Calculated properties

According to r²SCAN, ZrVMnOs (F-43m) has a Fermi velocity averaged over the Fermi surface of 3.988 10⁵ m/s.
According to MACE-MPA-0 (machine-learned potential), FePdNi2 (R3m) has a heat of formation of 0.06 eV atom⁻¹.
At the GGA-PBE level, TiZr2O6 (Immm) (at 1.5 GPa) shows an a-axis length of 3.569 Å, a length of lattice vector b of 5.018 Å, a cell parameter along the c axis of 10.58 Å, a ρ_calc of 5.721 g/cc, an average nearest-neighbour interatomic distance of 2.132 Å and a shortest Zr–X distance (X in the first shell) of 2.177 Å.
At the PET-MAD-S 1.6 (machine-learned potential) level, MgCuH3F (Amm2) (remark: without LO-TO splitting) shows a highest phonon wavenumber at q = 0 (without LO–TO splitting) of 1437 1/cm.
According to r²SCAN, FeNi2TeO6 (R3) (remark: not the ground state) has a net magnetization of 0.81 μB per atom.
According to GGA-PBE, Ti2CN (P4/mmm) ((001)-plane biaxial strain: +3%) has a N(EF) of 0.348 states/eV per atom, a Fermi velocity averaged over the Fermi surface of 5.634 10⁵ m/s, an E_strain of 31.54 meV atom⁻¹ and a direction-averaged in-plane stress σip (positive for tension) of 15.47 GPa.
According to GGA-PBEsol, WRuCo6 (P-6m2) has a net magnetization of 0.41 μB per atom.
At the r²SCAN level, Al3Ni2 (R-3m) shows a density of electronic states g(E) within roughly 0.2 eV on either side of the Fermi level of 0.591 states/eV per atom.
According to mBJ, titanium(IV) oxide (P3121) (uniaxial strain ε = -0.5% along [11-20]) (remark: doubtful) has an orientationally averaged effective hole mass (harmonic average) of 2.371 m_0. In the lab, unstrained TiO2 (anatase, I41/amd) shows a hole mass of 0.8 m_e (298 K).
At the GGA-PBE level, Sr2ZrSnO6 (P4/mmm) (remark: doubtful: it includes the strain energy of another functional's geometry) shows a heat of formation of -2.73 eV atom⁻¹.
According to r2SCAN+D4, Mg2CdZn3O6 (P3m1) has a computed lowest direct band-gap energy E_dir of 1.940 eV.
At the GGA-PBEsol level, WSnS4 (Imma) (uniaxial strain ε = -0.5% along [010]) shows a density of electronic states g(E) within roughly 0.4 eV on either side of the Fermi level of 0.388 states/eV per atom, an E_strain of 0.039 meV atom⁻¹ and a uniaxial stress (tension positive) of -0.171 GPa.
According to RPBE, Al2SeS (Pmn21) has a cell volume per atom of 26.5 Å³ per atom.
According to bond-order (force field), zinc blende cadmium(II) telluride (uniaxial strain ε = +1% along [111]) (remark: without LO-TO splitting) has a highest phonon wavenumber at q = 0 (without LO–TO splitting) of 184 1/cm. In experiments on unstrained CdTe (F-43m), the highest zone-centre phonon is 141 cm⁻¹ (Raman scattering).
According to GGA-PBE, ScLuTa2O8 (P2) has an electron effective mass of 1.86 m_0.
At the WC level, Fe5MnO8 (F-43m) (remark: doubtful: it includes the strain energy of another functional's geometry) shows a heat of formation of -1.35 eV atom⁻¹.
According to PET-MAD-S 1.6 (machine-learned potential), Hf2Nb2Mo2C5 (Cm) ((001)-plane biaxial strain: -1.6%) has an E_strain of 8.282 meV atom⁻¹ and a direction-averaged in-plane stress σip (positive for tension) of -6.836 GPa.
At the r²SCAN level, CsP2BiSe6 (P21) (remark: doubtful: it includes the strain energy of another functional's geometry) shows a heat of formation of -0.51 eV atom⁻¹.
According to PET-OMat-S (machine-learned potential), trigonal elemental selenium (P3221) has a lowest ω_opt(Γ) (< 0 if imaginary) of 83.13 1/cm.
According to GGA-PBEsol, Sn2GeSi (R3m) has an a-axis length of 4.279 Å, a cell parameter along the c axis of 20.94 Å, a ρ_calc of 5.074 g/cc, an average nearest-neighbour interatomic distance of 2.510 Å, a shortest Si–X distance (X in the first shell) of 2.399 Å and a distance from silicon to the furthest atom in its first coordination sphere of 2.611 Å.
According to r²SCAN, BaSi (Cmcm) has a density of electronic states g(E) within roughly 0.2 eV on either side of the Fermi level of 0.247 states/eV per atom.
According to PET-OMat-S (machine-learned potential), In2PAs (Pmn21) has a heat of formation of -0.23 eV atom⁻¹.
According to DFT-LDA, TiZn2 (Fd-3m) (initial space group R32) has a net magnetization of 0.30 μB per atom.
According to GGA-PBEsol, CaTlBi (F-43m) (remark: without LO-TO splitting) has a highest phonon wavenumber at q = 0 (without LO–TO splitting) of 126 1/cm.
According to GGA-PBE, RhCo (R-3m) has a density of electronic states g(E) within roughly 0.2 eV on either side of the Fermi level of 1.208 states/eV per atom, a Fermi velocity averaged over the Fermi surface of 3.576 10⁵ m/s, a degree of spin polarisation around EF of -14.86 % and a maximum local spin moment of 1.751 Bohr magnetons.
At the WC level, antiperovskite Ca3PbO (Pm-3m) (remark: doubtful: it includes the strain energy of another functional's geometry) shows a heat of formation of -1.64 eV atom⁻¹.
According to SevenNet-l3i5+D3(BJ) (machine-learned potential), ScIn2AlO6 (R3) (R3 ordering, 58% unlike pairs) has a total energy minus that of the R3 configuration in which 42% of pairs are unlike of 4.775 meV atom⁻¹.
At the GGA-PBEsol level, Ge3Si3N8 (P-6) (under biaxial strain of +1.6% in the (0001) plane, other dimensions fixed) shows an electron effective mass of 0.35 m_0.
According to PET-OMat-S (machine-learned potential), Fe3CoPt3 (Cm) has a cell volume per atom of 13.6 Å³ per atom.
At the GGA-PBEsol level, YH2F (P4/mmm) (under 6 GPa) shows an a-axis length of 4.049 Å, a cell parameter along the c axis of 4.216 Å, a ρ_calc of 2.641 g/cc, an average nearest-neighbour interatomic distance of 2.045 Å, a shortest H–X distance (X in the first shell) of 2.025 Å and a distance from hydrogen to the furthest atom in its first coordination sphere of 2.025 Å.
At the GW (G0W0@PBE) level, thortveitite (Sc2Si2O7) (C2/m) shows a computed band-gap energy of 7.18 eV.
At the GGA-PBEsol level, zirconium(IV) silicate (P-6m2) (remark: doubtful) shows an orientationally averaged effective hole mass (harmonic average) of 2.279 m_0.